First-principles data

A neutral Cl vacancy (site 3 of 3) in a sheet of Nb3TeCl7 (33-atom cell) was studied in DFT (r2SCAN), where its theoretical largest spacing between adjacent energy levels near the Fermi level equals 0.575 eV and its theoretical HOMO-LUMO gap equals 0.575 eV. Within PBEsol+U+SOC, tetragonal germanium dioxide is found to have a theoretical largest spacing between adjacent energy levels near the Fermi level of 1.824 eV and a theoretical HOMO-LUMO gap of 1.824 eV. As measured, GeO2 (P42/mnm) has a band gap of 4.68 eV (rutile, 10 K, optical absorption).